Computed values

Task: estimate the DFT (PBEsol) result for Cu2ZnTiS4 in I-42m.
Answer: elastic modulus C33 105.0 GPa, elastic modulus C44 23.29 GPa, Poisson's ratio (Hill) 0.396, polycrystalline longitudinal sound velocity 5.250 km s⁻¹, polycrystalline transverse sound velocity 2.179 km s⁻¹ and Debye temperature from elastic constants 278.3 K

Task: estimate the hybrid DFT (HSE06) result for Sr2N2Cl in C2/c (-3% biaxial strain in the (001) plane, other dimensions held).
Answer: calculated energy band gap 0.0 eV

Q: What does PET-OMat-S (machine-learned potential) give for Ag3VTe4 in P-43m (-2% biaxial strain in the (110) plane)?
A: The lowest zone-center optical phonon frequency (negative if imaginary) is 33.98 cm^-1.

Q: What does LDA (VWN) give for orthorhombic Rh2Y2Mg in Immm (at 1.5 GPa)?
A: The density of states N(E) averaged over approximately EF ± 0.2 eV is 0.529 states/eV per atom.

Q: What does DFT (LDA) give for Ti3Ta3Al2C4 in P3m1 (remark: doubtful: it includes the strain energy of another functional's geometry)?
A: The E_f is -0.8 eV/atom.

Task: estimate the MACE-MPA-0 (machine-learned potential) result for MgY3O in Pm-3m.
Answer: lowest zone-center optical phonon frequency (negative if imaginary) 113.3 cm^-1

Task: estimate the DFT (PBEsol) result for orthorhombic Zn2Sr3Ba3 in Immm.
Answer: V/N 42 Å3/atom

Task: estimate the DFT (r2SCAN) result for hexagonal Ni2ZrSb in P63/mmc.
Answer: V/N 16 Å3/atom

Q: What does DFT (PBEsol) give for V2Cu2C in R-3m (on the lattice of V2Pd2C)?
A: The resistivity ρ at 300 K is 52 μΩ cm.

Q: What does r2SCAN+rVV10 give for orthorhombic CrB4 in Immm?
A: The V/N is 7 Å3/atom.
Experimentally, CrB4 (Immm) has a volume of 7.48 Å³/atom (293 K, diffraction).

Task: estimate the PET-OMat-S (machine-learned potential) result for tetragonal Al2CuZr2 in P4/mbm (remark: doubtful: the cell is unstable against strain in DFT).
Answer: GH 55.17 GPa, E_Hill 141.4 GPa, elastic modulus C11 140.6 GPa, elastic modulus C12 109.0 GPa, elastic modulus C13 73.73 GPa and elastic modulus C33 174.8 GPa

Q: What does DFT (PBEsol) give for tetragonal Ni2PtRhGe2 in P4mm?
A: The lowest zone-center optical phonon frequency (negative if imaginary) is 90.31 cm^-1, the ab-plane electron-phonon resistivity at 300 K is 25.03 μΩ cm, the e-ph resistivity at 300 K (I ∥ c) is 21.03 μΩ cm, the e-ph coupling constant is 0.243 and the average distance an electron travels between collisions at 300 K is 7.146 nm.

Q: What does DFT (r2SCAN) give for tetragonal Zn6SeTe5 in P-4m2?
A: The E_f is -0.6 eV/atom.

Task: estimate the PET-MAD-S 1.6 (machine-learned potential) result for Cu4S3O in I-42m (at 5 GPa).
Answer: lowest zone-center optical phonon frequency (negative if imaginary) 100.0 cm^-1

Q: What does PBEsol+D3 give for Sr2CaSbBr3 in P4/mmm?
A: The V/N is 34 Å3/atom.

Q: What does GLLB-SC give for B1 AlN (+1.6% uniaxial strain along [111])?
A: The calculated energy band gap is 7.5 eV.
Experiment gives unstrained AlN (P63mc) a band gap of 6.1 eV.

Q: What does MACE-MPA-0 (machine-learned potential) give for trigonal Zn2AgAu2La in P-3m1?
A: The GH is 24.83 GPa, the E_Hill is 66.64 GPa, the elastic modulus C11 is 122.0 GPa, the elastic modulus C12 is 64.70 GPa, the elastic modulus C13 is 50.40 GPa and the elastic modulus C33 is 80.17 GPa.

Q: What does DFT (r2SCAN) give for cubic Ni3MnS4 in P-43m (-2.25% biaxial strain in the (110) plane)?
A: The lowest zone-center optical phonon frequency (negative if imaginary) is 121.9 cm^-1.

Q: What does DFT (r2SCAN) give for tetragonal Al2GaInP4 in P-4m2?
A: The V/N is 22 Å3/atom.

Task: estimate the optB88-vdW result for hexagonal LuHAt2 in P63/mmc (at 4 GPa).
Answer: calculated smallest direct gap 2.748 eV

Q: What does DD-RSH-CAM give for HfThCl8 in I-4m2 (+1% biaxial strain in the (110) plane)?
A: The calculated energy band gap is 5.8 eV.

Q: What does DFT (PBEsol) give for ScAsS3Se in P1?
A: The electron effective mass is 0.87 m_0.

Q: What does hybrid DFT (HSE06) give for orthorhombic AlAgTaTi in Pmmm (remark: without LO-TO splitting)?
A: The top zone-centre optical mode is 307 cm^-1.

Task: estimate the r2SCAN-L result for Si5C3Ge2 in I-4m2 (-1.6% biaxial strain in the (001) plane) (remark: doubtful).
Answer: energy relative to the unstrained structure 3.984 meV atom⁻¹

Task: estimate the PET-OMAD-S (machine-learned potential) result for MgHfIrZn in F-43m.
Answer: GH 46.06 GPa, E_Hill 124.4 GPa, elastic modulus C11 169.1 GPa, elastic modulus C12 123.9 GPa, elastic modulus C44 73.93 GPa and Poisson's ratio (Hill) 0.351

Task: estimate the GAM result for tetragonal CuNa2KO2 in I4/mmm.
Answer: V/N 18 Å3/atom

Task: estimate the hybrid DFT (HSE06) result for monoclinic Ni2CoSi3P6 in C2.
Answer: calculated energy band gap 0.0 eV

Task: estimate the MS-PBEl result for orthorhombic ZnZrSb2 in Amm2 (on the lattice of ZrAlSb2) (remark: doubtful).
Answer: average Fermi velocity 5.192 10⁵ m/s

Q: What does DFT (LDA) give for orthorhombic AuPdPtLa in Pmmm?
A: The V/N is 18 Å3/atom.

Q: What does DFT (r2SCAN) give for trigonal Al3Ba3Ge2SbO14 in P321 (remark: doubtful)?
A: The hole effective mass (harmonic mean over directions) is 4.179 m_0.

Task: estimate the r2SCAN+D3(BJ)-ATM result for rhombohedral Ga4InP3Sb2 in R3m (-1.5% biaxial strain in the (0001) plane).
Answer: V/N 24 Å3/atom

Task: estimate the DFT (PBEsol) result for orthorhombic V2Ta2CN3 in Pmm2.
Answer: resistivity ρ at 300 K 26 μΩ cm